DFT results

[GGA-PBEsol] NbWMo [Fmm2]: a-axis lattice constant = 3.175 Å, b = 4.513 Å, unit cell dimension c = 13.48 Å, ρ = 12.82 g/cm3, mean nearest-neighbor separation = 2.715 Å, shortest Nb–X distance (X in the first shell) = 2.759 Å
[SevenNet-l3i5 (machine-learned potential)] InGaN2 [Cm], under uniaxial strain of -1% in the [010] direction: E_strain = 0.779 meV per atom, axial stress under uniaxial loading (tensile positive) = -1.808 GPa
[LDA] GaScO3 [R32] (remark: doubtful: it includes the strain energy of another functional's geometry): formation enthalpy = -3.0 eV per atom
[HSE06@PBE] CdZnS2 [P3m1]: theoretical smallest direct gap = 2.270 eV
[PBE+D3(BJ)] BiTeCl (bismuth telluride chloride) [P6_3mc]: a-axis lattice constant = 4.245 Å, unit cell dimension c = 12.46 Å, ρ = 6.357 g/cm3, mean nearest-neighbor separation = 2.990 Å, shortest Bi–X distance (X in the first shell) = 2.976 Å, longest Bi–X distance (X = first-shell neighbor) = 3.019 Å; vs expt.: a = 4.241 Å
[GGA-PBEsol] FeCoNi2 [Pmm2]: a-axis lattice constant = 3.475 Å, b = 3.507 Å, unit cell dimension c = 10.40 Å, ρ = 9.119 g/cm3, mean nearest-neighbor separation = 2.445 Å, shortest Ni–X distance (X in the first shell) = 2.448 Å
[PET-MAD-S 1.6 (machine-learned potential)] vacancy-ordered double perovskite Cs2PtCl6 [Fm-3m]: average volume per atom = 31 Å³ per atom; vs expt.: volume 29.35 Å³/atom (diffraction)
[PBE+U] Gd2Fe15Al2 [R-3m]: maximum local spin moment = 7.070 μ_B
[PBEsol0] rhombohedral BaTiO3 [R3m]: theoretical smallest direct gap = 5.237 eV; vs expt.: BaTiO3 (tetragonal, P4mm): smallest direct gap 3.13 eV (single crystal, 298 K, from k^2 extrapolation, optical absorption edge)
[PET-OMat-S (machine-learned potential)] ferroelectric LiTaO3 [R3c], +2.4% biaxial strain in the (0001) plane, other dimensions held: E_strain = 9.325 meV per atom, average in-plane stress (tensile positive) = 5.337 GPa
[r²SCAN] ScAl2N3 [P6_3mc]: static dielectric constant = 10
[GGA-PBEsol] HfSiO4 (hafnium orthosilicate) [Cmmm]: orientationally averaged effective hole mass (harmonic average) = 1.646 m_0
[PET-OMAD-S (machine-learned potential)] Mg5Hg3S4Se4 [R3m], +1.5% equibiaxial strain in (0001): E_strain = 2.992 meV per atom, average in-plane stress (tensile positive) = 1.234 GPa
[GGA-PBEsol] ZnSn2O5 [Cmcm]: formation enthalpy = -1.6 eV per atom
[GGA-PBE] Sr2RuNbO6 [P4/mmm], under uniaxial strain of -2% in the [001] direction: D(E) averaged from about 0.2 eV below to about 0.2 eV above E_F = 0.226 states/eV per atom, spin polarisation near the Fermi level = 13.03 %, maximum local spin moment = 0.204 μ_B
[WC] Sc5InN6 [C2/m], +0.5% equibiaxial strain in (100): E_strain = 0.806 meV per atom, average in-plane stress (tensile positive) = 2.223 GPa
[MACE-MPA-0 (machine-learned potential)] Ti3VO8 [Cm], -1% equibiaxial strain in (001): average volume per atom = 12 Å³ per atom
[revTPSS] NaInB2C2 [P-3m1], under 3 GPa: D(E) averaged from about 0.2 eV below to about 0.2 eV above E_F = 0.209 states/eV per atom
[GGA-PBE] CsCl-type YZn: incompressibility = 60 GPa; vs expt.: bulk modulus 64.2 GPa (single crystal, from single-crystal elastic constants)
[RPBE] NiO (nickel(II) oxide) [R-3m], +5.4% shear, axes [11-20] and [1-100]: magnetic moment = 0.0 Bohr magnetons per atom
[CHGNet 0.3.0 (machine-learned potential)] TiWO4 [Cmmm] (remark: doubtful: it relaxed to a cell whose proportions differ from the given one's by over 8%; without LO-TO splitting): highest Γ-point phonon frequency = 502 1/cm
[GGA-PBE] Ag2In2Si [Cm]: theoretical bandgap = 0.0 eV
[EDIP (force field)] zinc-blende silicon carbide, +2.25% equibiaxial strain in (110): average volume per atom = 11 Å³ per atom; vs expt.: unstrained SiC (F-43m): volume 10.35 Å³/atom (diffraction)
[GFN1-xTB (tight binding)] CoNi4Si10 [I4/mmm], +1% equibiaxial strain in (001): average volume per atom = 15 Å³ per atom
[r2SCAN+rVV10] CdSc2SnO6 [P-3m1]: theoretical bandgap = 0.8 eV
[r²SCAN] GaAl3N4 [P-4m2], -3.6% equibiaxial strain in (110) (remark: without LO-TO splitting): highest Γ-point phonon frequency = 859 1/cm
[revPBE] GaBNSb [Pmm2], under 6 GPa (remark: doubtful): Fermi-surface average of v_F = 7.950 10⁵ m/s
[GGA-PBEsol] RuPtNiSi6 [Imm2]: formation enthalpy = -0.5 eV per atom
[AM05] Sr2HfSnO6 [I4/m]: average volume per atom = 14 Å³ per atom
[vdW-DF] WMoS4, sheet, +3% uniaxial strain in its plane, at right angles to a shortest lattice vector, other dimensions held: electron affinity χ = 4.6 eV
[r²SCAN] Hf2SnO6 [Immm] (remark: doubtful): electron effective mass = 0.72 m_0
[LDA] Co2B (dicobalt boride) [I4/mcm], +2% equibiaxial strain in (001): average volume per atom = 8 Å³ per atom; vs expt.: unstrained Co2B (I4/mcm): volume 8.85 Å³/atom (diffraction)